Calculated properties

With r2SCAN+rVV10, we obtain for Zr₆C₂N (P4₂/mnm, No. 136) an elongation of the equilibrium shape of 1.17, a flatness of the equilibrium shape of 1, a share of the equilibrium shape on its main form of face of 42 %, a mean surface energy of the equilibrium shape of 2.33 J/m², a formation energy of a 5 nm particle of -0.640 eV per atom and a sphericity of the equilibrium shape of 0.96.
Calculations on NaUCl6 (P-31c) with r2SCAN+rVV10 yield a volume of 29 Å³ per atom.
With r2SCAN, we obtain for RhCu3 (I4/mmm) a bulk modulus of 187 GPa.
Calculations on Ni₂FeSbO₆ (R3, No. 146) with r2SCAN+U yield a largest atomic moment of 3.97 μB, a magnetisation of 0.00 T and a lead of parallel spins over the best other order of -29 meV per magnetic atom.
With r2SCAN, we obtain for Y₄Ga₃Si (Pmm2, No. 25) a bulk modulus of 77 GPa.
Calculations on CaPtAl (Pnma) with r2SCAN yield a formation energy of -1.0 eV per atom.
Calculations on Zr₂O (Pbcn, No. 60) with r2SCAN yield a bulk modulus of 170 GPa.
With r2SCAN, we obtain for InNb₃O₉ (Cc, No. 9) a volume of 12 Å³ per atom.
With r2SCAN+rVV10, we obtain for Sn3Te2Se (P-3m1) an elongation of the equilibrium shape of 1.04, a flatness of the equilibrium shape of 1, a share of the equilibrium shape on its main form of face of 34 %, a mean surface energy of the equilibrium shape of 0.35 J/m², a formation energy of a 5 nm particle of -0.246 eV per atom and a sphericity of the equilibrium shape of 0.96.
With r2SCAN, we obtain for CuMg₂IrO₆ (P1, No. 1) a density of 6.47 g/cm³, an energy above competing phases of 46 meV/atom and a cohesive energy of 4.76 eV/atom.
With RPBE, we obtain for the (110) surface of AgAuZn2 (Fm-3m) an adsorption energy of OH by RPBE of -0.08 eV, an adsorption energy of Cl by RPBE of -0.71 eV and an adsorption energy of Cl less that of OH by RPBE of -0.633 eV.
Calculations on the (202̄1) surface plane of Sc₂SbTe (P6₃/mmc, No. 194) with r2SCAN+rVV10 yield a surface energy of 1.0 J/m².
Calculations on BaAgBi (P6₃/mmc, No. 194) with r2SCAN yield a formation energy of -0.8 eV per atom.
Calculations on the (101) surface plane of Sr₃Sc₂O₆ (I4/mmm, No. 139) with r2SCAN yield a surface energy of 0.8 J/m².
With r2SCAN, we obtain for LiMn4N4 (I4/m) a magnetic moment of 0.0 μB per atom.
Calculations on PdAl₈Si₇O₂₈ (P1, No. 1) with HSE06 yield a computed band gap of 2.2 eV.
Calculations on FeNi₂B (Pnma, No. 62) with r2SCAN yield a computed band gap of 0.0 eV.
Calculations on the (100) surface plane of SrLa₂Te₄ (I4̄2d, No. 122) with the study of adsorption in HSE06 (starting from r2SCAN+rVV10's structures) (remark: at this coverage) yield an adsorption energy of H by HSE06 of 1.03 eV.
Calculations on a neutral Ni vacancy in Ni8GeSi7 (P-1) (Ni-rich) with r2SCAN yield a formation energy of 1.7 eV.
With r2SCAN+rVV10, we obtain for MgZnTe2 (P-4m2) a shear modulus of 17 GPa and a Young's modulus of 46 GPa.
With r2SCAN, we obtain for Sc₂HfN₃ (P3̄m1, No. 164) an elongation of the equilibrium shape of 1, a flatness of the equilibrium shape of 1, a share of the equilibrium shape on its main form of face of 100 %, a mean surface energy of the equilibrium shape of 1.52 J/m², a formation energy of a 5 nm particle of -1.989 eV per atom and a sphericity of the equilibrium shape of 0.81.
Calculations on Ta₅Mo₄Co (P4/mmm, No. 123) with r2SCAN (remark: the magnetic order is undecided) yield a magnetic moment of 0.1 μB per atom.
With r2SCAN+rVV10, we obtain for Rb2Zn5As4 (Cmcm) a formation energy of -0.4 eV per atom.
Calculations on ordered GaSb₀.₁₂₅P₀.₈₇₅ (F4̄3m, No. 216) with r2SCAN yield a magnetic moment of 0.0 μB per atom.
Calculations on Hf₂BeAl₃ (R3̄m, No. 166) (pH: 7) with a Pourbaix diagram (r2SCAN, with tabulated energies of ions and oxides) yield a driving force to decompose in water at pH 7 and 1.23 V of 8.43 eV per atom, a share of its atoms other than O and H that dissolve or leave as gas at pH 7 and 1.23 V of 0.00 % and a volume of the solids with oxygen that it turns into at pH 7 and 1.23 V, over its own of 1.8.
Calculations on wurtzite-stannite copper cadmium germanium sulfide with r2SCAN yield an electronic permittivity by r2SCAN of 7.79.
With r2SCAN, we obtain for the (100) surface of Zr3Zn3O (Fd-3m) a surface energy of 1.8 J/m².
With r2SCAN+rVV10, we obtain for GdBiS₃ (Pnma, No. 62) a volume of 23 Å³ per atom.
Calculations on Sr₂Cu(PO₄)₂ (C2/m, No. 12) with r2SCAN yield a largest atomic moment of 0.68 μB, a magnetisation of 0.00 T and a lead of parallel spins over the best other order of -16 meV per magnetic atom.
With r2SCAN+rVV10, we obtain for Zr3In2Al (P4/mmm) a bulk modulus of 106 GPa.
Calculations on the (105) surface plane of Ta₅Mo₄Fe (P4/mmm, No. 123) with r2SCAN yield a surface energy of 2.9 J/m².
With HSEsol, we obtain for LaIn₁₅Te₈Se₁₆ (P1, No. 1) (no spin) a volume of 34 Å³ per atom.